First-principles data

* hexagonal Ba3Sr3As4P2 (P-62m): MACE-MPA-0 (machine-learned potential) (remark: without LO-TO splitting) highest phonon wavenumber at q = 0 (without LO–TO splitting) 313 cm⁻¹
* tetragonal Hf2TiRh (P4/mmm), same cell size and shape as Hf2MnRh: PET-OMat-S (machine-learned potential) (remark: without LO-TO splitting) highest phonon wavenumber at q = 0 (without LO–TO splitting) 264 cm⁻¹
* monoclinic NiP2 (C2/c), +3% biaxial strain in the (010) plane, other dimensions held: GAM (remark: without LO-TO splitting) highest phonon wavenumber at q = 0 (without LO–TO splitting) 450 cm⁻¹
* NOF (P212121), at 1.5 GPa: rVV10 (remark: doubtful: the cells may differ in a second way, such as a distortion that only some of them made, so their differences needn't come from the stated change; without LO-TO splitting) highest phonon wavenumber at q = 0 (without LO–TO splitting) 2046 cm⁻¹
* tetragonal platinum monosulfide, -2.4% (110) biaxial strain, out-of-plane dimension fixed: PBEsol (remark: without LO-TO splitting) highest phonon wavenumber at q = 0 (without LO–TO splitting) 518 cm⁻¹
* hexagonal Co3Si (P63/mmc), uniaxial strain ∥ [0001]: +1.2%: HSE06 (remark: without LO-TO splitting) highest phonon wavenumber at q = 0 (without LO–TO splitting) 367 cm⁻¹
* monoclinic Na5BiF8 (C2/m): r²SCAN (remark: without LO-TO splitting) highest phonon wavenumber at q = 0 (without LO–TO splitting) 439 cm⁻¹
* trigonal SrCoO6Br (P312), ε = +1% along [0001], all other strain components zero: PBEsol (remark: without LO-TO splitting) highest phonon wavenumber at q = 0 (without LO–TO splitting) 689 cm⁻¹
* monoclinic niobium diarsenide (NbAs2) (C2/m), (100) plane strained biaxially by +3%: PBEsol (remark: without LO-TO splitting) highest phonon wavenumber at q = 0 (without LO–TO splitting) 281 cm⁻¹; vs experiment: unstrained NbAs2 (monoclinic, C2/m): highest zone-centre phonon = 300 cm⁻¹ (single crystal, 10 K, polarized Raman scattering)
* cubic ScCo2Al (Fm-3m): HSE06 (remark: doubtful: the run may have ended in a false, metastable or unconverged electronic or spin state; without LO-TO splitting) highest phonon wavenumber at q = 0 (without LO–TO splitting) 338 cm⁻¹
* rhombohedral Ba2LaTaSe6 (R-3): r2SCAN+D3(BJ)-ATM (remark: without LO-TO splitting) highest phonon wavenumber at q = 0 (without LO–TO splitting) 254 cm⁻¹
* tetragonal NbNi2Si3 (P-4m2): HSE06 (remark: without LO-TO splitting) highest phonon wavenumber at q = 0 (without LO–TO splitting) 374 cm⁻¹
* orthorhombic MoAg (Amm2): PET-OMat-S (machine-learned potential) (remark: without LO-TO splitting) highest phonon wavenumber at q = 0 (without LO–TO splitting) 238 cm⁻¹
* Al7P4Sb3 (R3m), on the lattice of Ga7P4Sb3: r²SCAN (remark: without LO-TO splitting) highest phonon wavenumber at q = 0 (without LO–TO splitting) 464 cm⁻¹
* orthorhombic ordered Cs0.5Rb1.5NiO2 (Amm2): r²SCAN (remark: without LO-TO splitting) highest phonon wavenumber at q = 0 (without LO–TO splitting) 849 cm⁻¹
* tetragonal ZnIn2SiN4 (I-42m): r2SCAN+D3(BJ) (remark: without LO-TO splitting) highest phonon wavenumber at q = 0 (without LO–TO splitting) 790 cm⁻¹